Simulation summary

formula, space group, case, functional, remark, result, lab value
rhombohedral barium palladium oxide (BaPd4O8), R-3m, -, HSE, -, DOS within ~0.4 eV of EF 0.609 states/eV per atom, -
Ta6CrOsRu4, Immm, at 3 GPa, HSE, -, DOS within ~0.4 eV of EF 0.620 states/eV per atom, -
cubic plutonium dodecaboride, Fm-3m, -, SCAN+rVV10, -, DOS within ~0.4 eV of EF 0.216 states/eV per atom; spin polarization around the Fermi energy 29.68 %; maximum site-projected spin moment 4.449 μ_B, -
monoclinic V-Au compound VAu4, C2/m, "+3.6% shear, axes [010] and [100]", GGA-PBEsol, -, DOS within ~0.4 eV of EF 0.765 states/eV per atom; energy difference ΔE with respect to the unstrained lattice 4.806 meV/atom; tangential stress 2.604 GPa, -
orthorhombic copper cobalt selenide (Cu2CoSe3), Pmmn, -, r²SCAN, -, DOS within ~0.4 eV of EF 0.561 states/eV per atom, -
cubic lanthanum titanium oxide (La3TiO), Pm-3m, -, r²SCAN, -, DOS within ~0.4 eV of EF 1.078 states/eV per atom, -
monoclinic cuprous ferrite, C2/m, -, GGA-PBEsol, -, DOS within ~0.4 eV of EF 0.667 states/eV per atom; maximum site-projected spin moment 3.469 μ_B, "ordered moment = 4.17 μB (for Fe, 4 K, neutron powder diffraction)"
Sr2HfBiO6, P21/c, -, GGA-PBEsol, -, DOS within ~0.4 eV of EF 0.215 states/eV per atom, -
trigonal hafnium gallium arsenide (Hf6GaAs2), P3, -, SOGGA, -, DOS within ~0.4 eV of EF 0.411 states/eV per atom, -
Pt7LiCu4, Pmm2, -, HSE, -, DOS within ~0.4 eV of EF 0.461 states/eV per atom, -
hexagonal zirconium titanium molybdenum sulfide (ZrTiMo2S8), P-6m2, -, GFN1-xTB (tight binding), doubtful: it relaxed to a cell whose proportions differ from the given one's by over 8%, DOS within ~0.4 eV of EF 0.389 states/eV per atom, -
triclinic C12H16Cl2AgN4O2, P-1, -, HSE06+D3(BJ), "doubtful: a missing or small moment may come from starting with too little spin, or none", DOS within ~0.4 eV of EF 0.066 states/eV per atom, -
trigonal Ga3B5N5P3, P3m1, -, r2SCAN+D4, -, DOS within ~0.4 eV of EF 0.264 states/eV per atom, -
Mo4ReS9Te, Cm, -1.6% biaxial strain in the (001) plane, HSE06+D3(BJ), -, DOS within ~0.4 eV of EF 0.273 states/eV per atom; spin polarization around the Fermi energy 6.95 %, -
tetragonal Ti2CrCoPt2Al2, P-4m2, -, TM, doubtful, DOS within ~0.4 eV of EF 0.450 states/eV per atom; spin polarization around the Fermi energy 51.28 %; maximum site-projected spin moment 1.333 μ_B, -
tetragonal lanthanum palladium antimonide (LaPdSb2), P4/nmm, -, PBEsol+SOC, -, DOS within ~0.4 eV of EF 0.603 states/eV per atom, -
trigonal Nb-Pb compound Nb10Pb7, P-31m, -0.8% equibiaxial strain in (0001), GGA-PBEsol, -, DOS within ~0.4 eV of EF 0.666 states/eV per atom; energy difference ΔE with respect to the unstrained lattice 1.578 meV/atom; average of the two in-plane principal stresses (tension taken as positive) -1.473 GPa, -
triclinic aluminum bismuth arsenide (Al4BiAs2), P1, -, BEEF-vdW, -, DOS within ~0.4 eV of EF 0.237 states/eV per atom, -
tetragonal Ti-Ag-Pd-Zn compound Ti8AgPdZn2, I4/mmm, under uniaxial strain of -0.5% in the [001] direction, r²SCAN, -, DOS within ~0.4 eV of EF 0.663 states/eV per atom; energy difference ΔE with respect to the unstrained lattice 0.087 meV/atom; axial stress under uniaxial loading (tensile positive) -0.288 GPa, -
tetragonal Cr-Ni-Al compound CrNi2Al3, P4/mmm, "+2% equibiaxial strain in (001), other strain components zero", GGA-PBEsol, not the ground state, DOS within ~0.4 eV of EF 0.626 states/eV per atom; maximum site-projected spin moment 2.066 μ_B; energy difference ΔE with respect to the unstrained lattice 8.754 meV/atom; average of the two in-plane principal stresses (tension taken as positive) 5.677 GPa, -
monoclinic Fe-Cu compound Fe3Cu5, P2/m, -, HSE, "doubtful: the run may have ended in a false, metastable or unconverged electronic or spin state", DOS within ~0.4 eV of EF 0.316 states/eV per atom; maximum site-projected spin moment 3.364 μ_B, -
tetragonal Pt-Ni-Al compound Pt2NiAl3, P-4m2, -, r²SCAN, -, DOS within ~0.4 eV of EF 0.477 states/eV per atom, -
rhombohedral copper indium manganese selenide (CuIn4MnSe8), R3m, -, HSE, -, DOS within ~0.4 eV of EF 0.152 states/eV per atom; spin polarization around the Fermi energy 91.13 %; maximum site-projected spin moment 4.405 μ_B, -
rhombohedral lead silicide (Pb3Si13), R3m, under uniaxial strain of +1.5% in the [0001] direction, r²SCAN, -, DOS within ~0.4 eV of EF 0.146 states/eV per atom; energy difference ΔE with respect to the unstrained lattice 2.305 meV/atom; axial stress under uniaxial loading (tensile positive) 2.046 GPa, -
trigonal titanium niobium tin sulfide (TiNbSnS6), P-31c, -, HSE06+D3(BJ), "doubtful: the average over energy may be far from the value at the Fermi level itself, and can even change the other way", DOS within ~0.4 eV of EF 0.172 states/eV per atom, -
cubic Mn-Ga compound MnGa4, Im-3m, -, r²SCAN, -, DOS within ~0.4 eV of EF 0.245 states/eV per atom; maximum site-projected spin moment 2.004 μ_B, "ordered moment = 0.8 μB (for Mn, at 1.5 K, by neutron powder diffraction, on a polycrystal)"
orthorhombic Ni-Ag-In compound NiAg8In5, Amm2, -, SOGGA, -, DOS within ~0.4 eV of EF 0.347 states/eV per atom, -
orthorhombic Sn6TeSe, Pmm2, +1.6% equibiaxial strain in (010), GGA-PBEsol, doubtful, DOS within ~0.4 eV of EF 0.412 states/eV per atom; energy difference ΔE with respect to the unstrained lattice 4.784 meV/atom, -
tetragonal barium manganese nickel arsenide (BaMnNiAs2), I-4m2, ++− spin pattern, BEEF-vdW, -, DOS within ~0.4 eV of EF 0.670 states/eV per atom; spin polarization around the Fermi energy 12.94 %; maximum site-projected spin moment 3.266 μ_B, -
Sn4Zn2Se5Te, P3m1, on the lattice of Hg4Zn2Se5Te, DFT-LDA, -, DOS within ~0.4 eV of EF 0.243 states/eV per atom, -
tetragonal La-Cd-Sn compound La5Cd2Sn, I4/mcm, -, r2SCAN+D3(BJ)+SOC, -, DOS within ~0.4 eV of EF 1.138 states/eV per atom, -
tetragonal lanthanum nickel sulfide (La3Ni2S6), I4/mmm, "+2.4% equibiaxial strain in (001), other strain components zero", rMS-RPBEl, -, DOS within ~0.4 eV of EF 0.466 states/eV per atom, -